Calculated properties

Crystal  Space group  Case  Theory  Remark  Result  lab value
Ga$_{4}$PAs$_{2}$Sb  Amm2, #38  same cell size and shape as In$_{4}$PAs$_{2}$Sb  r²SCANh  doubtful: the step to a band edge, which was taken from another method's bands, may not hold here  calculated VBM–CBM gap 0.4 eV  -
GaP (gallium phosphide)  P4/mmm, #123  -  SCAN  -  formation energy per atom 0.5 eV per atom  GaP (cubic, F-43m): formation enthalpy -102.5 kJ/mol, or -0.5312 eV/atom (298 K)
Al$_{2}$PAs  P$\bar{4}$m2, #115  -  RPBE+D3+SOC  -  volume 22 Å³/atom  -
CrSb2  Pnn2  -3.6% uniaxial strain along [010], other dimensions held  PBEsol  -  mean nearest-neighbour distance 2.622 Å; smallest first-neighbour distance of chromium 2.622 Å; longest Cr–neighbour distance in the first coordination sphere 2.639 Å  -
HfTiSe4  P-3m1  -  rev-vdW-DF2  -  volume 23 Å³/atom  -
spinel CdGa2O4  Fd-3m  +1% biaxial strain in the (001) plane, other dimensions held  PBEsol  -  low-frequency dielectric constant 12  -
LaYO$_{3}$ (lanthanum yttrium oxide)  P$\bar{3}$m1, #164  -  HSE06  -  calculated smallest direct gap 5.554 eV  -
InBN$_{2}$  R3m, #160  -  PBE  without LO-TO splitting  ω$_{max}$(Γ) 1142 1/cm  -
ScInO$_{3}$  R3c, #161  -4.5% (0001) biaxial strain, out-of-plane dimension fixed  PBE  without LO-TO splitting  ω$_{max}$(Γ) 702 1/cm  -
calcite-type zinc carbonate  -  biaxial ε$_{∥}$ = -1.5%, (10$\bar{1}$0) plane  mBJ  -  hole effective mass (harmonic mean over directions) 1.918 m_e  -
WMoSeTe$_{3}$  P3m1, #156  -  GW (G0W0@PBE)  doubtful  calculated VBM–CBM gap 1.0 eV  -
zincite (zinc oxide)  -  uniaxial [1$\bar{1}$00] strain of +1.6%  Tersoff (force field)  without LO-TO splitting  ω$_{max}$(Γ) 686 1/cm  ZnO (P63mc): highest zone-centre phonon 552 cm⁻¹ (the silent B1 mode, at 10 K, by inelastic neutron scattering, on a single crystal)
Pb$_{2}$HfZrO$_{6}$  P4/mmm, #123  -  PBEsol  -  lowest optical phonon frequency at Γ (imaginary shown as negative) -123.8 1/cm; average high-frequency dielectric constant 6.835  -
Sn$_{3}$GeSi$_{2}$N$_{8}$  Pm, #6  biaxial ε$_{∥}$ = +0.5%, (100) plane  PBE  -  longest Sn–neighbour distance in the first coordination sphere 2.132 Å; out-of-plane strain ε$_{⊥}$ for the (100) orientation -0.456 %  -
FeNiSe$_{2}$  P$\bar{3}$m1, #164  -  MACE-MPA-0 (machine-learned potential)  -  volume 16 Å³/atom  -
MgZnF$_{4}$  P$\bar{4}$2$_{1}$m, #113  -  PBE  -  volume 12 Å³/atom  -